{"formula": "CsDyZnTe3", "sg": "Cmcm", "xc": "vdW-DF-cx", "length of lattice vector a [Å]": 4.346, "length of lattice vector b [Å]": 16.693, "lattice constant c [Å]": 11.525, "experiment": "a = 4.384, b = 16.709, c = 11.619 Å (153 K, diffraction, on the paper's own axes)"}
{"formula": "modified-fluorite ruthenium(IV) oxide", "xc": "LAK", "remark": "in its own antiferromagnetic order", "magnetic moment per atom [μB/atom]": 0.00}
{"formula": "alpha-quartz GeO2", "sg": "P3121", "xc": "r2SCAN+D4", "length of lattice vector a [Å]": 4.947, "lattice constant c [Å]": 5.656, "experiment": "a = 4.987, c = 5.652 Å (α-quartz type, 299 K)"}
{"formula": "ferroelectric sodium nitrite", "xc": "PBE", "E_f [eV atom⁻¹]": -0.88, "experiment": "formation enthalpy = -0.931 eV/atom (298 K)"}